In the lab, AlO(OH) (phase not stated) shows a bulk modulus of 134 GPa. According to r2SCAN+rVV10, AlO(OH) (R3m) has a compression modulus of 134 GPa.

At the r2SCAN+rVV10 level, MgLiNaGeSe4 (I-4, No. 82) shows a crystal density of 3.69 g/cm3, an energy above the convex hull of competing phases of 5 meV atom⁻¹ and an E_coh of 3.47 eV atom⁻¹.

At the DFT-r2SCAN level, Ba2P (R-3m, No. 166) shows a ΔHf of -1.0 eV atom⁻¹.

According to DFT-r2SCAN, neutral v_N in V3FeN4 (P63/mmc, No. 194) has a change in net spin moment caused by a single vacancy of 2.17 μB.

According to r2SCANh, BiSn16Zn16As8P23 (P2, No. 3) has a calculated fundamental gap including spin–orbit effects of 1.24 eV, a crystal density of 4.94 g/cm3 and an energy above the convex hull of competing phases of 14 meV atom⁻¹.

At the r2SCAN+rVV10 level, HfSbTe4 (P2/m) shows a ΔHf of -0.5 eV atom⁻¹.

At the r2SCAN+U level, MnRb2TeO6 (P-3m1, No. 164) shows a shear modulus μ of 16 GPa and an E of 42 GPa.

According to DFT-r2SCAN, CoMn5N2 (Cmmm, No. 65) has a crystal density of 6.49 g/cm3, an energy above the convex hull of competing phases of 58 meV atom⁻¹, an E_coh of 4.20 eV atom⁻¹ and a Fermi-level density of states of 0.20 per eV per atom.

At the DFT-r2SCAN level, Zr3NiBi7 (Pnma) shows a crystal density of 10.68 g/cm3, an energy above the convex hull of competing phases of 62 meV atom⁻¹, an E_coh of 3.69 eV atom⁻¹ and a Fermi-level density of states of 0.34 per eV per atom.

According to r2SCAN+rVV10, the (110) RuPb14KO16 surface (P4mm, No. 99) has a surface energy of 0.8 J/m².

At the r2SCAN+rVV10 level, BaCs2O2 (R-3m, No. 166) shows a shear modulus μ of 9 GPa and an E of 24 GPa.

According to DFT-r2SCAN, interstitial H in rock-salt ZrN (Fm-3m) has a binding energy (BE) of one additional H atom of -1.43 eV, a ΔV_rel(H_i) of 2.9 Å3 and a change in the cell's net magnetic moment due to a single hydrogen interstitial of 0.00 μB.

At the DFT-r2SCAN level, AlHg2Pt5 (P4/mmm, No. 123) shows a mean atomic volume of 16 Å^3/atom.

At the DFT-r2SCAN level, the (101) Hf3BO surface (Pnma, No. 62) shows a surface energy of 2.3 J/m².

Experiment gives Sr3B2O6 (R-3c) a volume of 13.48 Å³/atom (diffraction). At the DFT-r2SCAN level, Sr3B2O6 (C2/c, No. 15) (spin-paired calculation) shows a mean atomic volume of 14 Å^3/atom.

In the lab, BiSiTe3 (R-3) shows a band gap of 0.25 eV (infrared absorption edge). At the DFT-HSE06 level, BiSiTe3 (R-3, No. 148) shows a calculated energy gap of 1.2 eV.